Computed values

Al$_3$Co$_2$Ti$_3$ in #189, (10$\bar{1}$0) facet, film 5.8 angstroms in thickness
functional: EAM (force field)
surface energy σ: 1.51 J/m^2

CdNa$_6$Ge$_2$ in #12, aluminum atom occupying a cadmium lattice site, 1 out of 4
functional: DFT-LDA
density of states within about 0.4 eV of the Fermi energy: 0.229 states/eV per atom

stannite-type HgCu$_2$GeTe$_4$
functional: r²SCAN
volume per atom: 28.7 A^3/atom

Hg$_4$Au$_3$AgSe$_3$S in #1
functional: GGA-PBEsol
hole eff. mass (directional harmonic avg.): 0.234 m0
ΔH$_{mix}$ relative to AgAu$_3$Hg$_4$S$_4$ (P$\bar{1}$) and AgAu$_3$Hg$_4$Se$_4$ (P$\bar{1}$): 2.364 meV atom⁻¹

palladium silicide in #157, cadmium atom occupying a palladium lattice site (11-fold site), 1 out of 18
functional: r²SCAN
substitution energy E$_{sub}$: 1.16 eV

ordered HfNbS$_{3.5}$Te$_{0.5}$ in #8
functional: r²SCAN+D3(BJ)-ATM+SOC
density of states within about 0.4 eV of the Fermi energy: 0.451 states/eV per atom

TiNa$_2$GeO$_5$ in #129, neutral hydrogen interstitial, supercell size: 36 atoms
functional: r²SCAN
remark: doubtful: differences from other cells or methods may come from unequal k-meshes, smearings or other settings
maximum local spin moment: 0.648 Bohr magnetons

BaIr2Sn2, (010) film, about 12 Å thick (on the ordered crystal's own axes), with Pb for the outermost Sn
functional: DFT-LDA
calculated bandgap energy: 0.00 eV

L12 Pt$_3$Zr
functional: r²SCAN
density of states within about 0.4 eV of the Fermi energy: 0.280 states/eV per atom

ZnO2 in Pa-3
functional: MACE-MPA-0 (machine-learned potential)
longitudinal wave velocity of the polycrystalline aggregate: 6.270 km s⁻¹
polycrystalline transverse sound velocity: 3.109 km s⁻¹
θ$_D$^el: 477.9 K

anatase titanium dioxide in #141, (101) facet, film 7.0 angstroms in thickness
functional: GGA-PBEsol
valence band maximum below the vacuum level: 7.67 eV
experiment: ionisation energy 8.07 eV ((101) face, photoelectron spectroscopy)

HgBi2 in P-3m1, (10-10) surface, 11.7 Å film
functional: rVV10
density of states within about 0.2 eV of the Fermi energy: 0.521 states/eV per atom

Co$_7$Rh$_4$Ru$_3$ in #156
functional: GAM
density of states within about 0.4 eV of the Fermi energy: 1.131 states/eV per atom
spin polarization P close to the Fermi level: -22.15 %
maximum local spin moment: 1.924 Bohr magnetons

ZnIrY in #157, scandium atom occupying an yttrium lattice site, 1 out of 9
functional: GGA-PBEsol
lattice parameter a: 7.004 Å
lattice constant c: 3.867 Å
average distance from the dopant site to its 11 nearest neighbors: 2.966 Å
atomic volume change ΔΩ/Ω$_0$: -1.204 %

La$_3$SeO$_3$ in #148, neutral lanthanum self-interstitial, supercell size: 28 atoms
functional: GGA-PBEsol
remark: doubtful: the cell isn't fully relaxed
total magnetic moment per cell: 1.01 Bohr magnetons
maximum local spin moment: 0.061 Bohr magnetons

cubic zirconium vanadate in #205
functional: SCAN+rVV10
calculated largest eigenvalue gap in the neighborhood of the Fermi level: 2.966 eV
calculated HOMO-LUMO energy gap ΔE$_{HL}$: 2.966 eV
experiment: optical gap 2.05 eV (ceramic, 298 K, UV-vis absorption)

Ag5Cu2Al7 in P-6m2, Si substituting for Al (site 1 of 4), 14.3% Si
functional: GGA-PBEsol
remark: doubtful: the cells may differ in a second way, such as a distortion that only some of them made, so their differences needn't come from the stated change
density of states within about 0.4 eV of the Fermi energy: 0.254 states/eV per atom

Hf$_5$Te$_4$ in #87, lanthanum atom occupying a hafnium lattice site (13-fold site), doped with 10% lanthanum
functional: r²SCAN
density of states within about 0.4 eV of the Fermi energy: 0.641 states/eV per atom

Nb$_4$B$_2$SnS in #187, neutral vacancy on the sulfur sublattice, 32-atom cell, μ$_i$ = μ$_i$(pure element)
functional: HSE
remark: doubtful: it includes the strain energy of another functional's geometry
formation energy E$_f$: 3.93 eV

Zn$_6$Zr$_2$Sc, (10$\bar{1}$0)-oriented slab, thickness ≈ 13 Å, indexed as {11-20} in the underlying hexagonal cell, Mg substituted for the outermost Zn
functional: BEEF-vdW
work function: 4.05 eV

Tl$_2$CaBr$_4$ in #12, (100) facet, film 6.1 angstroms in thickness
functional: HSE
⟨d$_{NN}$⟩: 2.962 Å
film thickness measured between the outermost atomic centers: 3.849 Å
minimum atomic pair distance r$_{min}$: 2.896 Å

Al$_5$As$_3$Se$_3$ in #25
functional: RS-DDH
calculated bandgap energy: 2.15 eV

NiCo in #187
functional: r²SCAN
density of states within about 0.4 eV of the Fermi energy: 0.959 states/eV per atom
spin polarization P close to the Fermi level: -73.58 %
maximum local spin moment: 1.907 Bohr magnetons
experiment: NiCo (Fm-3m): ordered moment 1.8 μB (for Co, neutron diffraction)

FePt2Ga in I4/mmm, (100) surface, 3.9 Å film
functional: GGA-PBEsol
surface energy σ: 1.98 J/m^2